| formula | symmetry | experiment | method | volume [Å³ per atom] |
|---|---|---|---|---|
| Th2CoNi | #11 | - | DFT-r2SCAN | 21.1 |
| RbOsIrP2 | #119 | - | DFT-r2SCAN | 21.5 |
| Na3Fe2S4 | #62 | volume 21.00 Å³/atom (diffraction) | DFT-r2SCAN | 20.7 |
| PdGaF5 | #71 | - | DFT-r2SCAN | 13.4 |
| Na3Y3HfSe8 | #166 | - | r²SCAN+rVV10 | 26.1 |
| cobalt digermanide | #225 | - | DFT-r2SCAN | 14.6 |
| PdAg5Au2 | Cm | - | DFT-r2SCAN | 17.0 |
| TaMo3B2C2 | #38 | - | DFT-r2SCAN | 10.5 |
| Na2Tl3Br5 | #12 | - | r²SCAN+rVV10 | 31.4 |
| TlSrFe2Br8 | #1 | - | r²SCAN+U+rVV10 | 33.6 |
| CmPo2O5Br | #139 | - | DFT-r2SCAN | 16.4 |
| ScAuAl4Ge2 | #166 | - | DFT-r2SCAN | 18.9 |
| Ti3V2As3 | #193 | - | DFT-r2SCAN | 14.9 |
| Mg4In7Bi | #12 | - | DFT-r2SCAN | 24.9 |
| CsRb2Ba2Br7 | #44 | - | r²SCAN+rVV10 | 45.6 |
| AgRuSbO6 | #15 | - | DFT-r2SCAN | 12.5 |